Mn2FeIr2CoAlGa (space group P-4m2), 2 + 2 superlattice | DFT-PBEsol | electronic DOS in a window of about ±0.4 eV centered on the Fermi energy: 0.667 states/eV per atom | spin polarization near the Fermi level: 81.32 % | largest local magnetic moment (spin contribution): 2.884 Bohr magnetons
NbVRe2B4 (space group Amm2) | DFT-r2SCAN | electronic DOS in a window of about ±0.4 eV centered on the Fermi energy: 0.400 states/eV per atom
MgAu2Al (space group P6_3/mmc) | DFT-PBEsol | electronic DOS in a window of about ±0.4 eV centered on the Fermi energy: 0.219 states/eV per atom
BaSrAu2P2 (space group Pmm2), 2 + 2 superlattice | HSE12s | electronic DOS in a window of about ±0.4 eV centered on the Fermi energy: 0.137 states/eV per atom
FeMoCoPt (space group P4/nmm), 1/1 SL | LAK | electronic DOS in a window of about ±0.4 eV centered on the Fermi energy: 0.640 states/eV per atom | spin polarization near the Fermi level: -23.53 % | largest local magnetic moment (spin contribution): 3.239 Bohr magnetons
BaGa3Si (space group I4mm) | DFT-r2SCAN | electronic DOS in a window of about ±0.4 eV centered on the Fermi energy: 0.226 states/eV per atom
ordered In2Se0.5S0.5 (space group Amm2) | DFT-r2SCAN | electronic DOS in a window of about ±0.4 eV centered on the Fermi energy: 0.239 states/eV per atom
BaPbTi2S6 (space group P4/mmm), 1/1 SL | DFT-r2SCAN | electronic DOS in a window of about ±0.4 eV centered on the Fermi energy: 0.233 states/eV per atom
Ti3Al (space group Pmmn) | DFT-PBEsol | electronic DOS in a window of about ±0.4 eV centered on the Fermi energy: 1.049 states/eV per atom
Pt2B (space group P4/mmm) | LDA (VWN) | electronic DOS in a window of about ±0.4 eV centered on the Fermi energy: 0.292 states/eV per atom
Mn2Rh2Co2AlGa (space group P-4m2), 2 + 2 superlattice | DFT (LDA) | electronic DOS in a window of about ±0.4 eV centered on the Fermi energy: 0.612 states/eV per atom | spin polarization near the Fermi level: 74.82 % | largest local magnetic moment (spin contribution): 2.949 Bohr magnetons | magnetocrystalline anisotropy energy (MAE, easy axis positive): 0.001 meV/atom | magnetocrystalline anisotropy constant K (K > 0 for an easy axis): 0.019 MJ/m³ | orbital magnetic moment of the most magnetic element: 0.033 Bohr magnetons
epsilon-Ag3Sn | DFT-r2SCAN | electronic DOS in a window of about ±0.4 eV centered on the Fermi energy: 0.260 states/eV per atom
Fe2In (space group P-3m1) | PBEsol+SOC | electronic DOS in a window of about ±0.4 eV centered on the Fermi energy: 0.566 states/eV per atom | largest local magnetic moment (spin contribution): 2.357 Bohr magnetons | magnitude of the largest atomic orbital magnetic moment: 0.059 Bohr magnetons
W4B3C3 (space group Amm2), 1/1 SL | WC (remark: doubtful: the cells may differ in a second way, such as a distortion that only some of them made, so their differences needn't come from the stated change) | electronic DOS in a window of about ±0.4 eV centered on the Fermi energy: 0.368 states/eV per atom
TiPd2Al (space group P6_3/mmc) | MS-PBEl | electronic DOS in a window of about ±0.4 eV centered on the Fermi energy: 0.619 states/eV per atom
Hf2Ni3CuGa2 (space group P3m1) | DFT-r2SCAN | electronic DOS in a window of about ±0.4 eV centered on the Fermi energy: 0.449 states/eV per atom
Nb5RuSiGe (space group Pmm2), 1/1 SL | N12-SX | electronic DOS in a window of about ±0.4 eV centered on the Fermi energy: 0.306 states/eV per atom
C15 Laves phase TaV2 | vdW-DF3-opt1 | electronic DOS in a window of about ±0.4 eV centered on the Fermi energy: 1.284 states/eV per atom | modulus of rigidity (Hill average): 38.55 GPa | modulus of elasticity (Hill average): 109.0 GPa | single-crystal elastic constant C11: 272.7 GPa | single-crystal elastic constant C12: 180.7 GPa | single-crystal elastic constant C44: 34.26 GPa [measured: shear modulus = 47.8 GPa (10 K, resonant ultrasound spectroscopy); TaV2 (alloy, Im-3m): Young's modulus = 143.8 GPa (295 K, resonant ultrasound spectroscopy)]
NbWS4 (space group R-3m), 1/1 SL | mTASK | electronic DOS in a window of about ±0.4 eV centered on the Fermi energy: 0.387 states/eV per atom
LaYIr2As2 (space group Imm2), 1 + 1 superlattice | SCAN | electronic DOS in a window of about ±0.4 eV centered on the Fermi energy: 0.546 states/eV per atom
ScCoBC (space group Pmm2), 1/1 SL | WC | electronic DOS in a window of about ±0.4 eV centered on the Fermi energy: 0.560 states/eV per atom
YPdAsP (space group P4/nmm) | DFT (LDA) | electronic DOS in a window of about ±0.4 eV centered on the Fermi energy: 0.667 states/eV per atom
Ta3Ti3WIr5 (space group Cmm2), 1 + 1 superlattice | DFT-HSE06 | electronic DOS in a window of about ±0.4 eV centered on the Fermi energy: 0.410 states/eV per atom
AgRuRh2Co2 (space group Pm), 2/2 SL | TM | electronic DOS in a window of about ±0.4 eV centered on the Fermi energy: 1.202 states/eV per atom | spin polarization near the Fermi level: -18.15 % | largest local magnetic moment (spin contribution): 1.857 Bohr magnetons